r2SCAN predicts that Ti3Si2 in No. 127 has a bulk modulus of 153 GPa. r2SCAN gives Ba2Zn7F18 in No. 2 a bulk modulus of 79 GPa. r2SCAN predicts that Y2Ir4GaSn3 in No. 115 has a bulk modulus of 146 GPa. r2SCAN gives Ba2MgCu3Sn4 in No. 115 a bulk modulus of 56 GPa. r2SCAN predicts that SrLa2Au in P4mm has a bulk modulus of 26 GPa. r2SCAN gives CaCu3Al2 in No. 191 a bulk modulus of 92 GPa. r2SCAN gives YNiZn2 in No. 63 a bulk modulus of 91 GPa. r²SCAN+rVV10 gives CaSn2N2 in No. 166 a bulk modulus of 46 GPa. r2SCAN gives Sc2Mg5Zr in No. 38 a bulk modulus of 53 GPa. r2SCAN predicts that Ta4Nb4Mo3 in No. 12 has a bulk modulus of 207 GPa. r2SCAN predicts that Ca4Pd2AgAu in No. 166 has a bulk modulus of 53 GPa. r2SCAN predicts that HfCoNi2 in No. 123 has a bulk modulus of 193 GPa. r2SCAN predicts that 2H-copper(I) gallium oxide in No. 194 has a bulk modulus of 175 GPa. Measurements on CuGaO2 (delafossite, R-3m) find a bulk modulus of 202 GPa (powder). r²SCAN+rVV10 predicts that La3MgO in No. 65 has a bulk modulus of 51 GPa. r2SCAN predicts that YTa2CrC4 in No. 63 has a bulk modulus of 235 GPa. r2SCAN gives La3BS6 in No. 36 a bulk modulus of 62 GPa. r²SCAN+rVV10 gives Te2O3F2 in P-1 a bulk modulus of 34 GPa. r2SCAN predicts that VCr5Si2 in No. 115 has a bulk modulus of 172 GPa. r2SCAN gives TaIr3 in P63/mmc a bulk modulus of 351 GPa. r2SCAN predicts that Mn5Co24 in No. 217 has a bulk modulus of 192 GPa. r2SCAN gives Ca4AuSnN2 in No. 38 a bulk modulus of 56 GPa. r²SCAN+rVV10 predicts that C12H8Eu2N4O14 in No. 15 has a bulk modulus of 28 GPa. r2SCAN gives ScNi2Al in No. 225 a bulk modulus of 145 GPa. r2SCAN gives Mo6Co7 in No. 166 a bulk modulus of 236 GPa.